## MgHg3Te4 in P-43m
PBEsol results
mean atomic volume: 34.2 Å^3/atom

## Mg₃HgSe₄ in P-43m
PBEsol results
mean atomic volume: 26.8 Å^3/atom

## TiNbCo₁₀ in C2/m
r2SCAN results
remark: doubtful
mean atomic volume: 11.6 Å^3/atom

## In₄Ga₂P₃As₃ in P3m1
r2SCAN results
mean atomic volume: 25.2 Å^3/atom

## Mg2Y3Zn in P-3m1
PBEsol results
mean atomic volume: 24.8 Å^3/atom

## Ag2B in Pnnm
PBEsol results
remark: doubtful: it relaxed to a cell whose proportions differ from the given one's by over 8%
mean atomic volume: 14.5 Å^3/atom

## LiAu₅Al in P4/mmm
r2SCAN+SOC results
mean atomic volume: 17.1 Å^3/atom

## Cs₂ZnSiTe₄ in I-42m
r2SCAN+SOC results
mean atomic volume: 37.5 Å^3/atom

## Sr₂CuAl in R3m
r2SCAN results
mean atomic volume: 34.6 Å^3/atom

## LuMoO4Cl in P-1, +1% biaxial strain in the (001) plane
PET-OMat-S (machine-learned potential) results
mean atomic volume: 17.2 Å^3/atom

## LaAlSi₂ in P-3m1
SevenNet-l3i5 (machine-learned potential) results
mean atomic volume: 21.6 Å^3/atom
experiment: volume 21.80 Å³/atom (diffraction)

## Ba₂CaAu in Amm2
r2SCAN results
mean atomic volume: 44.7 Å^3/atom